Calculated properties

Q: What does DFT (PBE) give for NbTiVO6 (Cm, no. 8) (biaxial ε∥ = -3%, (001) plane)?
A: The largest spin moment on one atom is 1.553 μB, the energy relative to the unstrained cell is 17.96 meV/atom and the mean in-plane stress, positive in tension is -7.668 GPa.

Task: estimate the LDA+U result for MnSeO4 (Pnma) (remark: not the ground state).
Answer: largest spin moment on one atom 4.488 μB
Measurements on MnSeO4 (Pnma) find an ordered moment of 5 μB (CuSO4 type, for Mn, neutron diffraction).

Q: What does PBE+U give for VI2 (P-3m1, no. 164)?
A: The largest spin moment on one atom is 2.639 μB.

Q: What does PBE+U give for Ta2MnO7 (Cm, no. 8)?
A: The largest spin moment on one atom is 3.280 μB.

Task: estimate the DFT (r2SCAN) result for CrAgS2 (R3m, no. 160) (FM).
Answer: largest spin moment on one atom 2.821 μB
In the lab, CrAgS2 (R3m) shows an ordered moment of 2.66 μB (for Cr, at 1.5 K, by neutron diffraction, on a powder).

Q: What does DFT (PBE) give for Sn5GaCr6Zr (P-6m2, no. 187)?
A: The largest spin moment on one atom is 0.000 μB.

Task: estimate the DFT (PBEsol) result for MnGe3SSe3 (Pm, no. 6).
Answer: largest spin moment on one atom 4.251 μB

Q: What does DFT (PBEsol) give for MnLi2F6 (P4_2/mnm, no. 136)?
A: The largest spin moment on one atom is 2.700 μB.

Q: What does LDA+U give for Fe2MgO4 (I4_1/amd, no. 141)?
A: The largest spin moment on one atom is 4.106 μB.
In experiments on Fe2MgO4 (spinel, Fd-3m), the ordered moment is 3.89 μB (for Fe, Fe3+ on tetrahedral A site, 14 mol% Mg on A sites, neutron diffraction).

Q: What does PBE+U give for KMnSi2O6 (C2/c)?
A: The largest spin moment on one atom is 3.920 μB.

Q: What does PBE+U give for Cr4PbO8 (R-3m)?
A: The largest spin moment on one atom is 2.920 μB.

Task: estimate the PBE+U result for H4NiO2BrCl (Cm).
Answer: largest spin moment on one atom 1.766 μB

Q: What does DFT (r2SCAN) give for V5CaBa4O15 (P4/m, no. 83)?
A: The largest spin moment on one atom is 1.240 μB.

Task: estimate the DFT (r2SCAN) result for Sn3Cr5Li4O16 (Cm, no. 8).
Answer: largest spin moment on one atom 2.920 μB

Q: What does PBE+U give for GdTlW2O8 (C2/c)?
A: The largest spin moment on one atom is 6.840 μB.

Task: estimate the DFT (r2SCAN) result for CaMnF4 (I4/mcm) (+2.4% biaxial strain in the (001) plane).
Answer: largest spin moment on one atom 4.208 μB

Task: estimate the DFT (r2SCAN) result for FeMnIn2O6 (P2_1/c, no. 14).
Answer: largest spin moment on one atom 4.110 μB

Task: estimate the DFT (PBE) result for Ni4CoMn3 (Cmmm, no. 65) (biaxial ε∥ = +0.8%, (001) plane).
Answer: largest spin moment on one atom 3.429 μB and mean in-plane stress, positive in tension 2.370 GPa

Q: What does LAK give for VHfO4 (P2_1/c, no. 14)?
A: The largest spin moment on one atom is 1.011 μB.

Q: What does DFT (r2SCAN) give for InNiNa2F7 (Imma, no. 74)?
A: The largest spin moment on one atom is 1.750 μB.

Task: estimate the LAK result for NbMnLiO4 (P4_322, no. 95).
Answer: largest spin moment on one atom 4.503 μB

Q: What does vdW-DF2 give for CdCl2-type NiI2 (remark: not the ground state)?
A: The largest spin moment on one atom is 1.306 μB.
Experimentally, it has an ordered moment of 1.6 μB (for Ni, at 4.2 K).

Task: estimate the PBEsol+D3 result for GdN (Fm-3m, no. 225).
Answer: largest spin moment on one atom 7.138 μB
When GdN (Fm-3m) is measured, the ordered moment is 7 μB (film, 79.4 nm, for Gd, SQUID saturation magnetisation).

Task: estimate the hybrid DFT (HSE06) result for V2STe2 (P-6m2, no. 187) (AFM stacking of FM (0001) layers).
Answer: largest spin moment on one atom 1.333 μB